CdIn3GeN5 (space group P21) | DFT (r2SCAN) | volume per atom: 14.6 A^3/atom
Al1 In1 O2 (space group R-3m, No. 166) | DFT (r2SCAN) | volume per atom: 11.7 A^3/atom
Co1 Zr2 (space group I4/mcm, No. 140) | DFT (r2SCAN) | volume per atom: 18.6 A^3/atom [experiment: volume 18.62 Å³/atom (diffraction)]
Th4Cr2Co2Si6CSe2 (space group I4/mmm) | DFT (r2SCAN) | volume per atom: 18.1 A^3/atom
N2 Nb3 (space group P6_3/mmc, No. 194) | r²SCAN+rVV10 | volume per atom: 12.4 A^3/atom
Ac1 Ga5 Hf1 La4 O18 Sr1 (space group P3, No. 143) | DFT (r2SCAN) | volume per atom: 12.2 A^3/atom
Ge1 Ta8 (space group I4/mmm, No. 139) | DFT (r2SCAN) | volume per atom: 17.7 A^3/atom
N1 Ta2 W1 (space group C2/m, No. 12) | DFT (r2SCAN) | volume per atom: 14.2 A^3/atom
Ge1 Mo1 O4 (space group C2/m, No. 12) | DFT (PBEsol) | volume per atom: 10.1 A^3/atom
Ta1 W4 (space group C2/m, No. 12) | DFT (r2SCAN) | volume per atom: 16.2 A^3/atom
Hf6NiAlSb (space group P-6) | DFT (r2SCAN) | volume per atom: 20.0 A^3/atom
Bi2 O12 Re3 (space group P4/mmm, No. 123) | DFT (r2SCAN) | volume per atom: 13.1 A^3/atom
Nb7 S8 (space group P-6m2, No. 187) | DFT (r2SCAN) | volume per atom: 16.5 A^3/atom
Ca1 Er1 Ir2 (space group P4/mmm, No. 123) | DFT (r2SCAN) | volume per atom: 19.3 A^3/atom
C2 Ta3 (space group Fddd, No. 70) | DFT (r2SCAN) | volume per atom: 12.8 A^3/atom
Ta3N (space group C2/m) | DFT (r2SCAN) | volume per atom: 14.8 A^3/atom
C3 Mo5 Ti3 (space group P4/mmm, No. 123) | DFT (r2SCAN) | volume per atom: 12.9 A^3/atom
In1 Ti3 (space group Pm-3n, No. 223) | DFT (r2SCAN) | volume per atom: 18.1 A^3/atom
C9 Co1 K1 Ni2 Th1 Y3 (space group Pmn2_1, No. 31) | DFT (r2SCAN) | volume per atom: 14.5 A^3/atom
C1 N1 Ta4 (space group P-3m1, No. 164) | r²SCAN+rVV10 | volume per atom: 13.5 A^3/atom
N3 Sn1 Ti6 (space group P6_3/mmc, No. 194) | DFT (r2SCAN) | volume per atom: 13.2 A^3/atom
B1 Re3 Si2 Ta3 (space group P-62m, No. 189) | DFT (r2SCAN) | volume per atom: 13.9 A^3/atom
Al1 Cu2 Ga1 O4 (space group P2/m, No. 10) | DFT (r2SCAN) | volume per atom: 10.4 A^3/atom
Al1 Co4 Fe5 (space group P4/mmm, No. 123) | DFT (r2SCAN) | volume per atom: 11.6 A^3/atom
BaThN2 (space group P63/mmc) | DFT (r2SCAN) | volume per atom: 19.6 A^3/atom
Ge1 Hf2 Os3 (space group R-3m, No. 166) | DFT (r2SCAN) | volume per atom: 16.4 A^3/atom
B10 Hf4 Nb2 Zn1 (space group R-3m, No. 166) | DFT (r2SCAN) | volume per atom: 10.7 A^3/atom
BeIn6F8 (space group F-43m) | r²SCAN+rVV10 | volume per atom: 20.5 A^3/atom
C3 Hf2 N1 Ti2 (space group R3m, No. 160) | DFT (r2SCAN) | volume per atom: 11.2 A^3/atom
B2 ScAl (space group Pm-3m, No. 221) | DFT (r2SCAN) | volume per atom: 19.1 A^3/atom
RaLaFe2O5 (space group P4/mmm) | hybrid DFT (HSE06) | volume per atom: 13.7 A^3/atom
Ba2 O6 Sn1 Ti1 (space group Fm-3m, No. 225) | DFT (r2SCAN) | volume per atom: 13.4 A^3/atom